Simulation summary

## hexagonal LiO [P63/mmc]
HSE06@PBE results
theoretical smallest direct gap: 4.226 eV
expt.: optical gap 3.0 eV (powder, 295 K, UV/Vis diffuse reflectance)

## HfSiC$_{2}$ [P6$_{3}$mc, hexagonal], +1.5% uniaxial strain along [11-20]
HSE06@PBE results
theoretical smallest direct gap: 1.985 eV

## tungsten dioxydifluoride [Pmc2$_{1}$, orthorhombic], +2% biaxial strain in the (100) plane
rev-vdW-DF2 results
theoretical smallest direct gap: 3.285 eV

## GeHfO$_{4}$ [P312, trigonal]
GGA-PBEsol results
theoretical smallest direct gap: 4.480 eV

## Ge2SbAsS5 [P3m1]
rev-vdW-DF2 results
theoretical smallest direct gap: 0.503 eV

## w-boron nitride, +1% uniaxial strain along [0001]
PBE+D3(BJ) results
theoretical smallest direct gap: 8.234 eV
expt.: BN (hexagonal layered, P63/mmc): smallest direct gap 6.36 eV (film, 300 K, photocurrent excitation spectroscopy)

## PtSSe, sheet
PW91 results
theoretical smallest direct gap: 1.655 eV

## ordered Sc$_{0.6}$Al$_{0.4}$N [I4/mmm, tetragonal], +3.38% shear strain between [110] and [001]
GGA-PBEsol results
remark: doubtful: the gap is so narrow that the bands may be crossed or inverted
theoretical smallest direct gap: 0.138 eV